Simulation summary

* cubic Ca2ZnGa in #225, with the lattice vectors of Ca2AuGa: PBEsol+D3 (remark: without LO-TO splitting) top zone-centre optical mode 203 cm⁻¹
* trigonal Cd3Mg5S6Se2 in #156: r²SCAN (remark: without LO-TO splitting) top zone-centre optical mode 407 cm⁻¹
* tetragonal Nb4Co3Ir in #139, uniaxial strain ∥ [110]: -1.5%: GGA-PBEsol (remark: without LO-TO splitting) top zone-centre optical mode 279 cm⁻¹
* TaPd2Ni in P4/mmm, -1.2% biaxial strain in the (001) plane: HSE06 (remark: without LO-TO splitting) top zone-centre optical mode 238 cm⁻¹
* cubic BAs in #216, pressure: 12 GPa: r²SCAN (remark: without LO-TO splitting) top zone-centre optical mode 750 cm⁻¹; vs observed: BAs (zinc blende, F-43m) at ambient pressure: highest zone-centre phonon = 697.7 cm⁻¹ (single crystal, Raman spectroscopy)
* Ba2PdH4 in I4/mmm: vdW-DF-cx (remark: without LO-TO splitting) top zone-centre optical mode 1718 cm⁻¹
* trigonal Sn4Ge7Si in #156: GGA-PBEsol (remark: without LO-TO splitting) top zone-centre optical mode 351 cm⁻¹
* tetragonal LaSb2O4I in #123: MACE-MPA-0 (machine-learned potential) (remark: without LO-TO splitting) top zone-centre optical mode 481 cm⁻¹
* monoclinic ordered Sr0.5Ca0.5N2 in #5, +2% uniaxial deformation along [010], cell otherwise fixed: r²SCAN (remark: without LO-TO splitting) top zone-centre optical mode 1594 cm⁻¹
* Cd2HgZnTe4 in P-4m2: Stillinger-Weber (force field) (remark: without LO-TO splitting) top zone-centre optical mode 258 cm⁻¹
* rhombohedral Pb2Zn3S3Se2 in #160, with the lattice vectors of Hg2Zn3S3Se2: r²SCAN (remark: without LO-TO splitting) top zone-centre optical mode 330 cm⁻¹
* hexagonal HgScAu2Si2 in #187: PET-OMAD-S (machine-learned potential) (remark: without LO-TO splitting) top zone-centre optical mode 323 cm⁻¹
* monoclinic SiAs, pressure: 6 GPa: HSE06+D3(BJ) (remark: without LO-TO splitting) top zone-centre optical mode 564 cm⁻¹
* MgYPt2Al2 in P-3m1: MACE-MPA-0 (machine-learned potential) (remark: without LO-TO splitting) top zone-centre optical mode 321 cm⁻¹
* rhombohedral NaRhTe2 in #166: r²SCAN (remark: without LO-TO splitting) top zone-centre optical mode 198 cm⁻¹
* tetragonal CdGa2GeAs4 in #121, with the lattice vectors of CdGa2SnAs4: LDA (remark: without LO-TO splitting) top zone-centre optical mode 247 cm⁻¹
* AsPO2F6 in P-1, at 8 GPa: rVV10 (remark: without LO-TO splitting) top zone-centre optical mode 1139 cm⁻¹
* orthorhombic ordered Nb0.5Ta0.5Mo2 in #65: PET-MAD-S 1.6 (machine-learned potential) (remark: without LO-TO splitting) top zone-centre optical mode 249 cm⁻¹
* rhombohedral Sc3Bi2 in #166: GGA-PBEsol (remark: without LO-TO splitting) top zone-centre optical mode 256 cm⁻¹
* orthorhombic Sc2Ni2Si in #71, ε_biax = -2.25% in the (001) plane, all other strains zero: SevenNet-l3i5 (machine-learned potential) (remark: without LO-TO splitting) top zone-centre optical mode 436 cm⁻¹
* orthorhombic ordered AlP0.25Sb0.75 in #38: r²SCAN (remark: without LO-TO splitting) top zone-centre optical mode 372 cm⁻¹
* monoclinic Ca2SiF8 in #12: SevenNet-0 (machine-learned potential) (remark: without LO-TO splitting) top zone-centre optical mode 777 cm⁻¹
* Sc2InN3 in P-3m1, at 2 GPa: r²SCAN (remark: without LO-TO splitting) top zone-centre optical mode 639 cm⁻¹
* hexagonal Nb2TiAlC2 in #186: GGA-PBEsol (remark: without LO-TO splitting) top zone-centre optical mode 656 cm⁻¹